Computed values

## monoclinic CsAuTeSe2 [C2/c]
r2SCAN+D3(BJ)-ATM results
average electron effective mass: 0.36 m_0

## orthorhombic bismuth oxyselenide [Immm]
PBEsol+D3(BJ) results
remark: doubtful
average electron effective mass: 0.26 m_0
experiment: Bi2O2Se (I4/mmm): electron mass = 0.37 m_e (along c)

## orthorhombic NaAg2Cl3 [Immm]
GGA-PBEsol results
average electron effective mass: 0.33 m_0

## CsNaGe2H6 [Pm]
DFT-LDA results
average electron effective mass: 0.52 m_0

## trigonal Mg2VI6 [P-31m]
vdW-DF2 results
remark: doubtful
average electron effective mass: 1.92 m_0

## orthorhombic CsTlSiCl5Br [Imm2]
r²SCAN results
average electron effective mass: 0.58 m_0

## orthorhombic zinc metatitanate [Cmc21]
GGA-PBEsol results
remark: doubtful
average electron effective mass: 2.08 m_0

## orthorhombic Sr2Y2LiAgSe6 [Amm2]
GGA-PBEsol results
average electron effective mass: 0.60 m_0

## cubic CaSrSi [F-43m]
HSE12s results
average electron effective mass: 0.47 m_0

## tetragonal Ag4Au2TaNbSe8 [P-4m2]
GGA-PBEsol results
average electron effective mass: 0.34 m_0

## trigonal Cd3Mg3S4Te2 [P3m1]
r²SCAN results
average electron effective mass: 0.20 m_0

## monoclinic Sn2TeSe6 [C2/m]
OFR2 results
remark: doubtful: the gap is so narrow that the bands may be inverted
average electron effective mass: 0.35 m_0